DFT results

Compound	Space group	Case	Theory	Remark	Result	expt.
Ag3Pd3CaSr2Ba3	C2	-2% equibiaxial strain in (100)	r²SCAN	-	unit-cell parameter a 10.55 angstrom; lattice constant b 11.52 angstrom; length of lattice vector c 6.326 angstrom; ρ_calc 5.901 g cm⁻³; mean NN distance 3.020 angstrom; d_min(Ca–first shell) 3.117 angstrom	-
BeHg5S3Se3	P3m1	-	r²SCAN	-	unit-cell parameter a 4.141 angstrom; length of lattice vector c 20.82 angstrom; ρ_calc 7.223 g cm⁻³; mean NN distance 2.476 angstrom	-
Sn2Ge5Se7	R-3m	-3% equibiaxial strain in (0001)	r²SCAN	-	unit-cell parameter a 3.923 angstrom; length of lattice vector c 71.70 angstrom; ρ_calc 6.013 g cm⁻³; mean NN distance 2.819 angstrom; d_min(Ge–first shell) 2.778 angstrom; distance from germanium to the furthest atom in its first coordination sphere 2.800 angstrom	-
TaRbP2O8	C2/m	uniaxially strained by +1% along [001]	HSE06	-	unit-cell parameter a 8.764 angstrom; lattice constant b 5.216 angstrom; length of lattice vector c 8.677 angstrom; ρ_calc 3.823 g cm⁻³; mean NN distance 1.683 angstrom; d_min(Ta–first shell) 1.935 angstrom	-
Ni2Pd2TiHf2Sb4	Pm	pressure: 8 GPa	r²SCAN	-	unit-cell parameter a 6.592 angstrom; lattice constant b 4.004 angstrom; length of lattice vector c 7.509 angstrom; ρ_calc 10.24 g cm⁻³; mean NN distance 2.558 angstrom; d_min(Sb–first shell) 2.473 angstrom	-
1T-NbS2	P-3m1	-	r²SCAN+D3(BJ)	-	unit-cell parameter a 3.370 angstrom; length of lattice vector c 5.883 angstrom; ρ_calc 4.508 g cm⁻³; mean NN distance 2.473 angstrom; d_min(S–first shell) 2.473 angstrom; distance from sulfur to the furthest atom in its first coordination sphere 2.473 angstrom	NbS2 (P-3m1): a = 3.42, c = 5.938 Å (film, 293 K, synchrotron powder XRD); NbS2 (rhombohedral, R3m): density 4.4 g/cm³ (298 K)
SeO2	P2_1	-	r²SCAN+D3(BJ)	doubtful	unit-cell parameter a 3.889 angstrom; lattice constant b 4.503 angstrom; length of lattice vector c 5.247 angstrom	-
SnS2	R-3m	pressure: 4 GPa	r²SCAN+D3(BJ)	-	unit-cell parameter a 3.610 angstrom; length of lattice vector c 49.95 angstrom; ρ_calc 4.846 g cm⁻³; mean NN distance 2.545 angstrom; d_min(S–first shell) 2.544 angstrom; distance from sulfur to the furthest atom in its first coordination sphere 2.546 angstrom	SnS2 (berndtite (beta), P-3m1) at ambient pressure: density 4.46 g/cm³; SnS2 (rhombohedral R-3m) at ambient pressure: a = 3.64, c = 53 Å
Cd3SbBr3	Pm	-	r²SCAN	-	unit-cell parameter a 7.361 angstrom; lattice constant b 4.777 angstrom; length of lattice vector c 7.365 angstrom; ρ_calc 4.548 g cm⁻³; mean NN distance 2.701 angstrom; ∠(a, c) of the conventional cell 99.96 °	-
Ru	Fm-3m	-0.5% equibiaxial strain in (111)	r²SCAN	-	unit-cell parameter a 3.776 angstrom; ρ_calc 12.47 g cm⁻³; mean NN distance 2.663 angstrom; d_min(Ru–first shell) 2.663 angstrom; distance from ruthenium to the furthest atom in its first coordination sphere 2.677 angstrom; out-of-plane strain normal to (111) 0.266 %	unstrained Ru (hcp, P63/mmc): density 12.41 g/cm³ (298 K, uncertain)
GeSn6C	R3m	pressure: 2 GPa	r²SCAN	-	unit-cell parameter a 4.292 angstrom; length of lattice vector c 42.87 angstrom; ρ_calc 5.805 g cm⁻³; mean NN distance 2.555 angstrom; d_min(C–first shell) 2.159 angstrom; distance from carbon to the furthest atom in its first coordination sphere 2.159 angstrom	-
ZnCdO2	P3m1	uniaxially strained by +0.5% along [1-100]	r²SCAN	-	unit-cell parameter a 3.405 angstrom; length of lattice vector c 16.89 angstrom; ρ_calc 6.186 g cm⁻³; mean NN distance 2.036 angstrom; d_min(Zn–first shell) 1.943 angstrom; distance from zinc to the furthest atom in its first coordination sphere 2.043 angstrom	-
Co6Ir3MoNb2	Pmmm	-	PBEsol	-	unit-cell parameter a 3.688 angstrom; lattice constant b 3.695 angstrom; length of lattice vector c 11.06 angstrom; ρ_calc 13.36 g cm⁻³; mean NN distance 2.572 angstrom; d_min(Nb–first shell) 2.522 angstrom	-
C2N2Te	Cmce	pressure: 1.5 GPa	HSE06+D3	-	unit-cell parameter a 9.057 angstrom; lattice constant b 6.993 angstrom; length of lattice vector c 12.78 angstrom; ρ_calc 2.949 g cm⁻³; mean NN distance 1.340 angstrom; d_min(Te–first shell) 2.080 angstrom	-
TiSOCl6	P-1	-	r²SCAN+D3(BJ)	-	unit-cell parameter a 6.151 angstrom; lattice constant b 7.636 angstrom; length of lattice vector c 10.72 angstrom; ρ_calc 2.341 g cm⁻³; mean NN distance 2.035 angstrom; d_min(S–first shell) 1.459 angstrom	a = 6.179, b = 7.675, c = 10.714 Å (140 K, X-ray diffraction, on the paper's own axes)
HgCd2O3	Imm2	-	r²SCAN	-	unit-cell parameter a 3.636 angstrom; lattice constant b 10.93 angstrom; length of lattice vector c 5.132 angstrom; ρ_calc 7.713 g cm⁻³; mean NN distance 2.212 angstrom	-
AlCu3Mn4	Immm	-	r²SCAN	-	unit-cell parameter a 3.974 angstrom; lattice constant b 4.031 angstrom; ρ_calc 8.021 g cm⁻³; mean NN distance 2.349 angstrom; d_min(Mn–first shell) 2.283 angstrom; distance from manganese to the furthest atom in its first coordination sphere 2.849 angstrom	-
Mo5TaTi2	I4/mmm	-	r²SCAN	-	unit-cell parameter a 6.342 angstrom; length of lattice vector c 6.331 angstrom; ρ_calc 9.864 g cm⁻³; mean NN distance 2.745 angstrom	-
AlMoV2	P4_2/mmc	uniaxially strained by -0.5% along [110]	r²SCAN	-	unit-cell parameter a 4.803 angstrom; length of lattice vector c 4.929 angstrom; ρ_calc 6.566 g cm⁻³; mean NN distance 2.477 angstrom; d_min(Mo–first shell) 2.464 angstrom; distance from molybdenum to the furthest atom in its first coordination sphere 2.963 angstrom	-
W3Se4Te2	P3m1	pressure: 3 GPa	r²SCAN+D3(BJ)	-	unit-cell parameter a 3.336 angstrom; length of lattice vector c 20.04 angstrom; ρ_calc 9.656 g cm⁻³; mean NN distance 2.584 angstrom; average distance from the W site to its 6 nearest neighbors 2.584 angstrom	-
CoLiN	Pmn2_1	-	r²SCAN	-	unit-cell parameter a 2.775 angstrom; lattice constant b 4.768 angstrom; length of lattice vector c 4.231 angstrom; ρ_calc 4.738 g cm⁻³; mean NN distance 1.873 angstrom; d_min(Li–first shell) 1.981 angstrom	-
Zn3MgSTe3	Amm2	uniaxially strained by +1% along [100]	HSE06	-	unit-cell parameter a 4.316 angstrom; lattice constant b 8.555 angstrom; length of lattice vector c 12.04 angstrom; ρ_calc 4.745 g cm⁻³; mean NN distance 2.561 angstrom; d_min(Zn–first shell) 2.425 angstrom	-
SnCuPd2	Fm-3m	pressure: 4 GPa	r²SCAN	-	unit-cell parameter a 6.217 angstrom; ρ_calc 10.92 g cm⁻³; mean NN distance 2.692 angstrom	SnCuPd2 (cabriite, Pmmm) at ambient pressure: density 10.73 g/cm³ (X-ray density)
SrAuAs	P-6m2	at 0.5 GPa	r²SCAN	-	unit-cell parameter a 4.472 angstrom; length of lattice vector c 12.81 angstrom; ρ_calc 8.070 g cm⁻³; mean NN distance 2.830 angstrom; d_min(Sr–first shell) 3.322 angstrom; distance from strontium to the furthest atom in its first coordination sphere 3.387 angstrom	-